Q: What does GGA-PBEsol give for Lu4TiO4Se4 [C2/m, monoclinic] (remark: doubtful: the gap is so narrow that the bands may be crossed or inverted)?
A: The theoretical smallest valence-to-conduction band gap at the same k-point is 0.218 eV.

Q: What does CHGNet 0.3.0 (machine-learned potential) give for HgTiNSb [P3m1, trigonal] (6 GPa)?
A: The volume per atom is 21.6 A^3/atom.

Q: What does GFN1-xTB (tight binding) give for NbMoS3Se [P3m1, trigonal] (remark: doubtful: it relaxed to a cell whose proportions differ from the given one's by over 8%)?
A: The density of electronic states g(E) within roughly 0.2 eV on either side of the Fermi level is 0.754 states/eV per atom.

Experimentally, unstrained InAs (F-43m) has a highest zone-centre phonon of 221.8 cm⁻¹ (polycrystal, 295 K, micro-Raman).
Q: What does PET-OMat-S+D3(BJ) (machine-learned potential) give for zinc-blende InAs (-1.5% [111] uniaxial strain) (remark: without LO-TO splitting)?
A: The highest optical phonon frequency at Γ is 212 cm-1.

Q: What does GGA-PBE give for Sc5AlN6 [C2/m, monoclinic] (+2% equibiaxial strain in (001))?
A: The elastic strain energy is 12.14 meV per atom and the half-trace of the in-plane stress tensor (compression negative) is 8.870 GPa.

Q: What does PET-OMat-S (machine-learned potential) give for YGa2AlN4 [Pm, monoclinic]?
A: The volume per atom is 13.0 A^3/atom.

Q: What does GGA-PBEsol give for Co5Al2Cu [P3m1, trigonal]?
A: The E_form is -0.06 eV per atom.

Q: What does vdW-DF-cx give for LaFeSi [P4/nmm, tetragonal]?
A: The volume per atom is 19.3 A^3/atom.